{"formula": "Fe3Sn", "case": "(0001)-oriented film, t ≈ 8 Å, outermost Sn atoms replaced with Ge", "xc": "PW91", "D(E) averaged from about 0.2 eV below to about 0.2 eV above EF [states/eV per atom]": 0.708, "spin polarization near the Fermi level [%]": -22.77, "maximum atom-resolved spin moment [μ_B]": 2.429}
{"formula": "monoclinic YAl2N3", "sg": "P21/m", "xc": "DFT (PBE)", "calculated Eg^dir [eV]": 1.565}
{"formula": "tetragonal Mg6HgSn", "sg": "P4/mmm", "case": "neutral point defect Hg(Sn), 32-atom supercell, referenced to the pure elements", "xc": "PET-OMat-S (machine-learned potential)", "defect formation enthalpy ΔHf [eV]": -0.09}
{"formula": "delta-TiH2", "sg": "Fm-3m", "case": "Fe substituting for Ti, 1 in 8", "xc": "DFT-LDA", "D(E) averaged from about 0.4 eV below to about 0.4 eV above EF [states/eV per atom]": 0.440, "spin polarization near the Fermi level [%]": -18.27, "net spin magnetisation per cell [μ_B]": 1.148, "maximum atom-resolved spin moment [μ_B]": 1.264}
{"formula": "monoclinic W2MoS5Te", "sg": "Cm", "xc": "DFT (PBE)", "calculated Eg [eV]": 0.84}
{"formula": "MoFe2B4", "sg": "Immm", "case": "(001) surface, 6.2 Å film", "xc": "r2SCAN meta-GGA", "remark": "doubtful: it includes the strain energy of another functional's geometry", "γ_surf [J m⁻²]": 2.09}
{"formula": "rhombohedral YAlO3", "sg": "R32", "case": "neutral point defect Y(i), 40-site supercell", "xc": "r2SCAN meta-GGA", "maximum change in position of a host atom [Å]": 1.145}
{"formula": "tetragonal PbF2", "sg": "P41212", "xc": "HSE06@PBE", "calculated Eg [eV]": 5.45, "experiment": "PbF2 (Fm-3m): band gap 5.84 eV (298 K, reflectance)"}
{"formula": "Hg2AsI", "sg": "R3m", "xc": "PBE+D3(BJ)", "remark": "without LO-TO splitting", "highest phonon wavenumber at q = 0 (without LO–TO splitting) [1/cm]": 189}
{"formula": "cubic C", "sg": "Fd-3m", "xc": "GLLB-SC", "calculated Eg^dir [eV]": 7.011, "experiment": "smallest direct gap 7.3 eV (ultraviolet reflectance with Kramers-Kronig analysis)"}
{"formula": "triclinic Sb2SeTe2", "sg": "P1", "case": "neutral point defect V(Se) (site 2 of 3), 30-atom supercell, referenced to the pure elements", "xc": "PET-MAD-S 1.6+D3(BJ) (machine-learned potential)", "defect formation enthalpy ΔHf [eV]": 1.66}
{"formula": "NiZn", "case": "(110)-oriented film, t ≈ 8 Å, outermost Zn atoms replaced with Pt", "xc": "DFT (PBEsol)", "workfunction [eV]": 5.49}
{"formula": "orthorhombic Ta2O5", "sg": "Cmmm", "xc": "DFT-LDA", "formation energy from the elements [eV per atom]": -3.19, "experiment": "Ta2O5 (β): formation enthalpy -489 kcal/mol (powder, 298.15 K, combustion bomb calorimetry)"}
{"formula": "rhombohedral Ge3Si", "sg": "R-3m", "case": "neutral point defect Li(i), germanium-rich, 32 atoms/cell", "xc": "rev-vdW-DF2", "remark": "doubtful: it includes the strain energy of another functional's geometry", "defect formation enthalpy ΔHf [eV]": 0.25}
{"formula": "monoclinic GaAlS3", "sg": "Cc", "case": "(010) slab, 12.8-Å-thick slab", "xc": "PW91", "E_vac − E_VBM [eV]": 6.29}
{"formula": "orthorhombic AuIn4", "sg": "Ccce", "xc": "MACE-MPA-0 (machine-learned potential)", "Voigt–Reuss–Hill shear modulus [GPa]": 6.91, "Hill Young's modulus EH [GPa]": 19.66, "ν_VRH": 0.423, "vL (polycrystal) [km s⁻¹]": 2.464, "polycrystalline transverse sound velocity [km s⁻¹]": 0.902, "elastic Debye temperature θD [K]": 103.4}
{"formula": "trigonal HfSeTe", "sg": "P3m1", "case": "2D slab, 2 monolayers", "xc": "DFT (PBEsol)", "remark": "doubtful", "workfunction [eV]": 4.92}
{"formula": "RhAl", "case": "(110) film, about 8 Å thick, with Zr for the outermost Al", "xc": "r2SCAN meta-GGA", "workfunction [eV]": 4.06}
{"formula": "rhombohedral Cd3Zn2S3Se2", "sg": "R3m", "case": "(11-20) slab, 6.1-Å-thick slab", "xc": "DFT (PBEsol)", "calculated Eg^dir [eV]": 1.795}
{"formula": "R8 Ge", "sg": "R-3", "case": "neutral H interstitial, under +1% of biaxial strain in the (0001) plane, 32-atom cell, from the pure elements", "xc": "DFT (PBE)", "defect formation enthalpy ΔHf [eV]": 0.52}
{"formula": "CaCH2O3Cl", "sg": "C2/m", "case": "neutral Li interstitial, 32-atom cell", "xc": "MS2", "calculated widest band gap in the vicinity of the Fermi level [eV]": 3.204, "calculated HOMO-LUMO gap [eV]": 0.426}
{"formula": "rhombohedral GeS", "sg": "R3m", "case": "(11-20) slab, 3.8-Å-thick slab", "xc": "HSE06@PBE", "calculated Eg^dir [eV]": 2.190, "experiment": "bulk GeS (Pnma): smallest direct gap 1.6 eV (single crystal, room-temperature absorption)"}
{"formula": "monoclinic Sn3S2Se4", "sg": "C2/m", "case": "2D slab, 1-layer", "xc": "PBE+D3(BJ)", "formation energy from the elements [eV per atom]": -0.33}
{"formula": "hexagonal Sc3Cd", "sg": "P63/mmc", "case": "(0001) slab, 13.0-Å-thick slab", "xc": "DFT (PBEsol)", "D(E) averaged from about 0.2 eV below to about 0.2 eV above EF [states/eV per atom]": 1.753}
{"formula": "tetragonal NaMnAs", "sg": "P4/nmm", "case": "point defect Mg(Mn), 1-in-8 replacement", "xc": "DFT (PBE)", "net spin magnetisation per cell [μ_B]": 5, "maximum atom-resolved spin moment [μ_B]": 3.571}
{"formula": "rhombohedral Sn4As3", "sg": "R-3m", "case": "(10-11) slab, 7.2-Å-thick slab", "xc": "DFT (PBE)", "workfunction [eV]": 4.33}
{"formula": "rock-salt CaTe", "case": "neutral point defect Cu(i), 32-site supercell", "xc": "PW91", "remark": "doubtful", "net spin magnetisation per cell [μ_B]": 0.000, "maximum atom-resolved spin moment [μ_B]": 0.000}
{"formula": "wurtzite InN", "sg": "P63mc", "case": "(11-20) slab, 7.1-Å-thick slab", "xc": "DFT (PBEsol)", "electron affinity (EA) [eV]": 4.92, "experiment": "InN (P63mc): electron affinity 5.8 eV (approximate)"}
{"formula": "orthorhombic NbPt2", "sg": "Immm", "case": "(010) slab, 9.9-Å-thick slab", "xc": "DFT (PBEsol)", "workfunction [eV]": 4.77}
{"formula": "monoclinic CaV2O6", "sg": "C2/m", "case": "(110) slab, 13.7-Å-thick slab", "xc": "DFT (PBE)", "electron affinity (EA) [eV]": 4.78}
{"formula": "monoclinic BaNCSCl", "sg": "P21/m", "case": "(010) slab, 9.1-Å-thick slab", "xc": "DFT (PBEsol)", "mean nearest-neighbour distance [Å]": 1.951, "separation of the film's two opposite outermost atomic planes [Å]": 7.571, "shortest interatomic distance [Å]": 1.184}
{"formula": "cubic In4P3Sb", "sg": "P-43m", "case": "neutral point defect Sb(P), 32-atom supercell, referenced to the pure elements", "xc": "SevenNet-l3i5 (machine-learned potential)", "defect formation enthalpy ΔHf [eV]": 0.25}